With HSE06@PBE, we obtain for AgGaSeTe (Cc, No. 9) (+2.4% biaxial strain in the (001) plane, other dimensions held) a calculated E_gap of 1.0 eV.
With LDA, we obtain for Sn2Si3C4Ge (P3m1, No. 156) (-2.25% biaxial strain in the (0001) plane) a calculated E_gap of 0.0 eV.
With PBE, we obtain for ordered WSe0.25S1.75 (Cm, No. 8) (-1.6% biaxial strain in the (100) plane) a calculated E_gap of 0.9 eV.
Calculations on ordered MoSe1.5Te0.5 (P-6m2, No. 187) (P3m1 order with 15% unlike pairs) with HSE06 yield a calculated E_gap of 0.7 eV. Experiment gives MoSe1.5Te0.5 (alloy, P63/mmc) an optical gap of 1.42 eV (1 layer, photoluminescence peak).
Calculations on Ba2CaTi3O9 (Cmmm, No. 65) with HSE06+D3(BJ)-ATM yield a calculated E_gap of 3.3 eV.
Calculations on PbHg4S5 (Imm2, No. 44) (-2% biaxial strain in the (100) plane) with HSE06@PBE yield a calculated E_gap of 1.2 eV.
Calculations on WMoN2 (P3m1) (-3% biaxial strain in the (0001) plane) with PBEsol yield a calculated E_gap of 0.0 eV.
Calculations on ordered Sn0.5Ge0.5O2 (I-4m2, No. 119) (+2.4% uniaxial strain along [001], other dimensions held) with GW (G₀W₀@PBE) yield a calculated E_gap of 2.2 eV.